{"compound": "rubidium carbonate", "space_group": "P2₁/c, No. 14", "method": "vdW-DF-cx", "lattice constant a [Å]": 5.864, "lattice constant b [Å]": 10.055, "lattice constant c [Å]": 7.329, "cell angle β [degrees]": 98.82}
{"compound": "gadolinium monosilicide", "space_group": "Pnma, No. 62", "method": "revPBE", "lattice constant a [Å]": 8.066, "lattice constant b [Å]": 3.889, "lattice constant c [Å]": 5.799, "experimental value": "a = 7.973, b = 3.858, c = 5.753 Å (diffraction, on the paper's own axes)"}